Simulation summary

rock-salt NaCl in Fm-3m, +2% uniaxial strain along [001]
functional: PET-MAD-S 1.6 (machine-learned potential)
softest optical mode frequency at q = 0 (negative if unstable): 143.7 cm⁻¹

CdZrCSe in P3m1, -1% [0001] uniaxial strain
functional: SevenNet-l3i5 (machine-learned potential)
softest optical mode frequency at q = 0 (negative if unstable): 69.21 cm⁻¹

Fe3Ni5 in Pmm2
functional: PET-OMat-S (machine-learned potential)
softest optical mode frequency at q = 0 (negative if unstable): 122.6 cm⁻¹

rutile-type CoF2
functional: PET-OMat-S (machine-learned potential)
remark: not the ground state
softest optical mode frequency at q = 0 (negative if unstable): 59.31 cm⁻¹

AlInAu2Sb4 in P222
functional: PET-OMat-S (machine-learned potential)
softest optical mode frequency at q = 0 (negative if unstable): -33.41 cm⁻¹

TiW in P21/m, +0.5% biaxial strain parallel to (001)
functional: r²SCAN
softest optical mode frequency at q = 0 (negative if unstable): 134.7 cm⁻¹

TiAl in P4/nmm, -0.5% [100] uniaxial strain
functional: r²SCAN
softest optical mode frequency at q = 0 (negative if unstable): 109.8 cm⁻¹

Ga3InSb4 in P-43m
functional: PET-OMAD-S (machine-learned potential)
softest optical mode frequency at q = 0 (negative if unstable): 43.47 cm⁻¹

BaSrTi2O6 in Amm2
functional: GGA-PBEsol
softest optical mode frequency at q = 0 (negative if unstable): -69.87 cm⁻¹
average high-frequency dielectric constant: 6.244
n_avg (long-wavelength limit, mean over directions): 2.499
measured: Ba0.5Sr0.5TiO3 (alloy, Pm-3m): electronic permittivity = 5.37 (298 K, square of refractive index, film deposited at 0% OMR, refractive index squared), refractive index = 2.45 (film, at 470 nm, 298 K)

InAlPSb in P3m1, +2.25% biaxial strain parallel to (11-20)
functional: PET-OMAD-S (machine-learned potential)
softest optical mode frequency at q = 0 (negative if unstable): 49.46 cm⁻¹

PtS2 in P-3m1, +2% uniaxial strain along [1-100]
functional: PBE+D3(BJ)
remark: doubtful: differences from other cells or methods may come from unequal k-meshes, smearings or other settings
softest optical mode frequency at q = 0 (negative if unstable): 285.8 cm⁻¹

HfO2 in Pca21, -1.6% [010] uniaxial strain
functional: GGA-PBEsol
softest optical mode frequency at q = 0 (negative if unstable): 126.4 cm⁻¹
average high-frequency dielectric constant: 5.078
n_avg (long-wavelength limit, mean over directions): 2.253
measured: unstrained HfO2 (phase not stated): electronic permittivity = 4 (from refractive index squared), refractive index = 1.95 (infrared)

wurtzite CdO in P63mc
functional: PET-OMat-S (machine-learned potential)
softest optical mode frequency at q = 0 (negative if unstable): 64.40 cm⁻¹

Pt3Cd3AlAs in Pmm2
functional: SevenNet-0 (machine-learned potential)
softest optical mode frequency at q = 0 (negative if unstable): -47.18 cm⁻¹

rhombohedral Sb in R-3m, strained +6.75% in shear between [0001] and [1-100]
functional: PET-OMat-S (machine-learned potential)
softest optical mode frequency at q = 0 (negative if unstable): 101.0 cm⁻¹

ScN in P63mc, keeping the GaN lattice
functional: GGA-PBE
softest optical mode frequency at q = 0 (negative if unstable): 128.4 cm⁻¹
average high-frequency dielectric constant: 6.744
n_avg (long-wavelength limit, mean over directions): 2.597
optical birefringence (extraordinary minus ordinary): 0.054
measured: ScN (Fm-3m): electronic permittivity = 8.3 (film, spectroscopic ellipsometry); unstrained ScN (Fm-3m): refractive index = 2.46

Li3In in Fm-3m, keeping the Li3Hg lattice
functional: GGA-PBEsol
softest optical mode frequency at q = 0 (negative if unstable): 222.0 cm⁻¹

CuBiBr4 in R-3m
functional: PET-MAD-S 1.6 (machine-learned potential)
softest optical mode frequency at q = 0 (negative if unstable): -74.76 cm⁻¹

CsGeClI2 in Pmmm
functional: PET-OMAD-S (machine-learned potential)
softest optical mode frequency at q = 0 (negative if unstable): -150.8 cm⁻¹

Mo2CoNiP2 in P-62m
functional: SevenNet-0 (machine-learned potential)
softest optical mode frequency at q = 0 (negative if unstable): -68.48 cm⁻¹

ZrS2 in P-3m1
functional: LDA
softest optical mode frequency at q = 0 (negative if unstable): 165.5 cm⁻¹

TaS2, 2D slab, keeping the HfS2 lattice
functional: PET-OMAD-S (machine-learned potential)
softest optical mode frequency at q = 0 (negative if unstable): 170.8 cm⁻¹

Zr6AgGa2 in P-62m
functional: GGA-PBEsol
softest optical mode frequency at q = 0 (negative if unstable): 94.59 cm⁻¹

Nb6CN2 in P312
functional: PET-MAD-S 1.6 (machine-learned potential)
softest optical mode frequency at q = 0 (negative if unstable): 108.7 cm⁻¹

MoAg in P-6m2
functional: GGA-PBEsol
softest optical mode frequency at q = 0 (negative if unstable): 97.24 cm⁻¹

Li2CuTeS3I in Cm
functional: PET-MAD-S 1.6 (machine-learned potential)
softest optical mode frequency at q = 0 (negative if unstable): 69.07 cm⁻¹

Zn3S2Te in I-4m2
functional: r²SCAN
softest optical mode frequency at q = 0 (negative if unstable): 63.41 cm⁻¹

wurtzite InAs in P63mc, +2.25% shear strain between [1-100] and [11-20]
functional: GFN1-xTB (tight binding)
softest optical mode frequency at q = 0 (negative if unstable): 13.10 cm⁻¹

PbTe in P63/mmc, -1.5% biaxial strain parallel to (0001)
functional: GGA-PBE
softest optical mode frequency at q = 0 (negative if unstable): -28.31 cm⁻¹

La2AgCuAs4 in P-4m2
functional: MACE-MPA-0 (machine-learned potential)
softest optical mode frequency at q = 0 (negative if unstable): -154.9 cm⁻¹

Au3TaSe2Te2 in Cmm2
functional: PET-OMat-S (machine-learned potential)
softest optical mode frequency at q = 0 (negative if unstable): 31.67 cm⁻¹

Ge2Si in Imm2, 8 GPa
functional: LDA
softest optical mode frequency at q = 0 (negative if unstable): 81.13 cm⁻¹